Simulation summary

Formula & Symmetry & Case & Method & Remark & Result & experiment \\
\hline
Ba2Sr(PO4)2 & R-3m & - & r²SCAN & - & ε$_{inf}$ 3.07; index of refraction (n) 1.75; double refraction 0.007; normal-incidence reflectivity from ε$_{∞}$ 0.075; electronic part of the polarisability (α$_{el}$) 18.0 Å³ per formula unit; highest polar longitudinal optical phonon frequency 1155 cm-1 & - \\
lanthanum nickel palladium oxide (La$_{2}$NiPdO$_{6}$) & P2$_{1}$/c, monoclinic & - & r²SCAN+U & - & distance between the nearest palladium and oxygen atoms 2.01 Å; distance between the nearest nickel and oxygen atoms 2.04 Å; distance between the nearest lanthanum and oxygen atoms 2.40 Å & - \\
La$_{2}$OSeF$_{2}$ & R$\bar{3}$m, rhombohedral & p-type carriers & r²SCAN + spin-orbit coupling & - & 900 K Seebeck coefficient when doped to 1e+18 carriers per cubic centimeter 692 μV K⁻¹; 900 K Seebeck coefficient when doped to 1e+19 carriers per cubic centimeter 494 μV K⁻¹; 900 K Seebeck coefficient when doped to 1e+20 carriers per cubic centimeter 300 μV K⁻¹; 900 K Seebeck coefficient when doped to 1e+21 carriers per cubic centimeter 136 μV K⁻¹ & - \\
Li$_{3}$Y(BO$_{3}$)$_{2}$ & P2$_{1}$/c, monoclinic & 300 K & r²SCAN & - & ω at 50% κ$_{ph}$ accumulation 65 cm-1; ω at 90% κ$_{ph}$ accumulation 167 cm-1 & - \\
hafnium disulfide & R$\bar{3}$m, rhombohedral & - & r²SCAN+rVV10 & - & theoretical min. direct gap 2.18 eV; theoretical band gap with SOC 1.29 eV & HfS2 (P-3m1): band gap 2.02 eV (300 K, transmittance and thermoreflectance) \\
silver zinc gallium fluoride (AgZnGaF$_{6}$) & P$\bar{3}$1c, trigonal & 300 K & r²SCAN & - & κ$_{lat}$ 1.6 W/(m·K); isotopically pure κ$_{ph}$ 1.6 W/(m·K); κ$_{lat}$ (grain size 100 nm) 1.5 W/(m·K); thermal diffusivity of the lattice 0.62 mm²/s; constant-volume heat capacity 2.61 MJ/(m³ K); mode-heat-capacity-weighted average anharmonic linewidth as a percentage of frequency 4.5 & - \\
MnHfSb2O8 & Cmmm & at 600 K & r²SCAN+U & - & lattice thermal conductivity (κ$_{l}$) along [100] 10 W/(m·K); κ$_{L}$ along b 6.7 W/(m·K); κ$_{L}$ along c 10 W/(m·K) & - \\
lanthanum silver oxide (LaAgO$_{3}$) & Pbcm, orthorhombic & p-type carriers & r²SCAN + spin-orbit coupling & The undoped crystal's own electrons and holes change the coefficient by 10 μV/K or more up to 10¹⁸ per cm³ at 900 K, and the second set's often at heavier doping and lower temperature too. Those values hang on the gap, and on giving electrons and holes the same relaxation time. r2SCAN usually makes a gap too narrow. HSE06 gives these bands a gap of 2.71 eV & 300 K Seebeck coefficient when doped to 1e+18 carriers per cubic centimeter 682 μV K⁻¹; 300 K Seebeck coefficient when doped to 1e+19 carriers per cubic centimeter 484 μV K⁻¹; 300 K Seebeck coefficient when doped to 1e+20 carriers per cubic centimeter 288 μV K⁻¹; 300 K Seebeck coefficient when doped to 1e+21 carriers per cubic centimeter 109 μV K⁻¹ & - \\
protactinium oxytribromide & C2/m, monoclinic & p-type carriers & r²SCAN + spin-orbit coupling & - & 300 K Seebeck coefficient when doped to 1e+18 carriers per cubic centimeter 626 μV K⁻¹; 300 K Seebeck coefficient when doped to 1e+19 carriers per cubic centimeter 429 μV K⁻¹; 300 K Seebeck coefficient when doped to 1e+20 carriers per cubic centimeter 235 μV K⁻¹; 300 K Seebeck coefficient when doped to 1e+21 carriers per cubic centimeter 64 μV K⁻¹ & - \\
MgCdZn2S4 & I-42m & - & r²SCAN & - & n (E ⊥ c) 2.231; refractive index for light polarized along the c axis 2.227 & - \\
RhPS & P2$_{1}$3, cubic & - & r²SCAN & - & mass-specific isochoric heat capacity at 298 K 0.373 J/(g K) & - \\
copper gallium chloride (CuGaCl$_{4}$) & P$\bar{4}$2c, tetragonal & p-type carriers & r²SCAN + spin-orbit coupling & The holes are so heavy that they may hop rather than move in bands, which the calculation assumes & 900 K Seebeck coefficient when doped to 1e+18 carriers per cubic centimeter 885 μV K⁻¹; 900 K Seebeck coefficient when doped to 1e+19 carriers per cubic centimeter 686 μV K⁻¹; 900 K Seebeck coefficient when doped to 1e+20 carriers per cubic centimeter 488 μV K⁻¹; 900 K Seebeck coefficient when doped to 1e+21 carriers per cubic centimeter 290 μV K⁻¹ & - \\
RbIn(SeO$_{3}$)$_{2}$ & Pnma, orthorhombic & 300 K & r²SCAN & - & κ$_{lat}$ 1.0 W/(m·K); isotopically pure κ$_{ph}$ 1.0 W/(m·K); κ$_{lat}$ (grain size 100 nm) 0.90 W/(m·K); thermal diffusivity of the lattice 0.53 mm²/s; constant-volume heat capacity 1.89 MJ/(m³ K); mode-heat-capacity-weighted average anharmonic linewidth as a percentage of frequency 5.4 & - \\
Sb$_{2}$Te$_{2}$Se & R3m, rhombohedral & - & r²SCAN + spin-orbit coupling & The undoped crystal's own electrons and holes change the coefficient by 10 μV/K or more up to 10¹⁸ per cm³ at 300 K, up to 10¹⁹ at 600 K and up to 10²⁰ at 900 K, and the second set's often at heavier doping and lower temperature too. Those values hang on the gap, and on giving electrons and holes the same relaxation time. r2SCAN usually makes a gap too narrow. HSE06 gives these bands a gap of 0.28 eV & S$_{undoped}$(300 K) with DOS scattering -43 μV K⁻¹; S$_{undoped}$(600 K) with DOS scattering -74 μV K⁻¹; S$_{undoped}$(900 K) with DOS scattering -58 μV K⁻¹ & - \\
PbCuP$_{2}$O$_{7}$ & P2$_{1}$/c, monoclinic & 600 K & r²SCAN & - & lattice thermal conductivity (κ$_{l}$) along [100] 0.69 W/(m·K); κ$_{L}$ along b 1.3 W/(m·K); κ$_{L}$ along c 1.1 W/(m·K) & - \\
MnGa2Se4 & I-4 & - & r²SCAN & - & high-frequency edge of the phonon DOS 268 cm-1; highest longitudinal-optic mode frequency at the Brillouin zone centre 268 cm-1; average phonon frequency ⟨ω⟩ 158 cm-1; Debye temperature from the first moment of the phonon density of states 303 K; largest gap in the phonon spectrum 7 cm-1; vibrational zero-point energy 29.3 meV atom⁻¹ & - \\